Computed values

When Mg$_3$S$_2$Se (P3m1) (at a pressure of 3 GPa) is calculated with PBEsol+U, the average volume per atom is 23 A^3/atom.
In experiments on unstrained MnO2 (P42/mnm), the volume is 9.24 Å³/atom (diffraction). When beta-manganese dioxide (biaxial ε$_∥$ = -0.5%, (001) plane) is calculated with DFT (PBEsol), the average volume per atom is 9 A^3/atom.
In the lab, unstrained ZnCO3 (R-3c) shows a volume of 9.39 Å³/atom (diffraction). We ran DFT (PBEsol) on calcite-type zinc carbonate (biaxial ε$_∥$ = +3%, (10-10) plane) and found that its average volume per atom is 10 A^3/atom.
We ran DFT (PBEsol) on GaCuPCl (I2$_1$2$_1$2$_1$) and found that its average volume per atom is 20 A^3/atom.
As measured, SnO2 (P42/mnm) has a volume of 11.92 Å³/atom (diffraction). When alpha-PbO2-type stannic oxide (Pbcn) is calculated with rigid-ion Morse (force field), the average volume per atom is 12 A^3/atom.
When unstrained ZnSiO3 (C2/c) is measured, the volume is 11.05 Å³/atom (diffraction). When ZnSiO3 (Imm2) (-2.4% biaxial strain in the (100) plane) is calculated with MACE-MPA-0 (machine-learned potential), the average volume per atom is 9 A^3/atom.
In the lab, unstrained ScAlO3 (Pnma) shows a volume of 9.30 Å³/atom (283 K, diffraction). When scandium aluminate (R3) (biaxial ε$_∥$ = -1.5%, (0001) plane) is calculated with PET-MAD-S 1.6+D3(BJ) (machine-learned potential), the average volume per atom is 10 A^3/atom.
We ran DFT (r2SCAN) on Zn$_5$MgO$_6$ (P3m1) (uniaxial strain ∥ [1-100]: +1%) and found that its average volume per atom is 12 A^3/atom.
We ran MACE-MPA-0 (machine-learned potential) on Mn3S4 (Fd-3m) (+1.2% biaxial strain in the (111) plane) and found that its average volume per atom is 17 A^3/atom.
We ran PET-OMat-S+D3(BJ) (machine-learned potential) on RbCaBr2I (Pmma) (+1.2% uniaxial strain along [001]) and found that its average volume per atom is 39 A^3/atom.
We ran DFT (r2SCAN) on InAlO3 (P63/mmc) (at 4.5 GPa) and found that its average volume per atom is 11 A^3/atom.
We ran DFT-LDA on In$_3$AsSb$_2$ (P3m1) and found that its average volume per atom is 32 A^3/atom.